formula	space group	case	theory	remark	result	expt.
Ru5Ag3	Amm2	-	MACE-MPA-0 (machine-learned potential)	without LO-TO splitting	top optical phonon 203 cm⁻¹	-
TiAgCu4	F-43m	applied [001]–[110] shear of +3%	EAM (force field)	-	lowest optical phonon at the zone centre (negative if imaginary) 52.15 cm⁻¹	-
Zr2Ti2GeSi	P4mm	under biaxial strain of +1% in the (001) plane	AM05	-	volume 18 Å³ per atom	-
CdLa3Y2	P4/mmm	-	GGA-PBEsol	-	energy of formation -0.1 eV per atom	-
Ga3Al2As4Sb	R3m	-	r2SCANh	-	theoretical band gap 0.9 eV	-
β-ZnMoO4	-	-	GGA-PBEsol	-	lattice constant a 4.664 Å; lattice constant b 5.723 Å; lattice constant c 4.863 Å; density 5.766 g/cm³; mean distance to the nearest neighbour 1.854 Å; β of the conventional cell 90.17 °	a = 4.698, b = 5.738, c = 4.896 Å (single crystal, 293 K, single-crystal X-ray diffraction, on the paper's own axes); ZnMoO4 (P-1): density = 4.34 g/cm³
Ba3Be3As2PH3	R3	-	PET-OMAD-S (machine-learned potential)	-	volume 18 Å³ per atom	-
CdZn4O5	R3m	-	PET-OMAD-S (machine-learned potential)	-	bulk modulus 132 GPa	-
ZrNbRuN3	P6322	-	HSE	-	volume 11 Å³ per atom	-
ZrTi2NbN4	R3m	-	PET-OMAD-S (machine-learned potential)	-	bulk modulus 263 GPa	-
1T-ZrTe2	P-3m1	+3% uniaxial strain along [1-100]	HSE06+D3(BJ)	-	density of states within about 0.2 eV of the Fermi level 0.194 states/eV per atom; mean Fermi velocity 4.853 10⁵ m/s; energy relative to the unstrained cell 5.893 meV/atom; uniaxial stress, positive in tension 2.282 GPa	-
HfMn2O6	P-31m	-	SevenNet-0 (machine-learned potential)	not the ground state	elastic constant C44 104.6 GPa; Poisson's ratio (Hill average) 0.337; longitudinal speed of sound in a polycrystal 7.241 km/s; transverse speed of sound in a polycrystal 3.595 km/s; elastic Debye temperature 545.7 K	-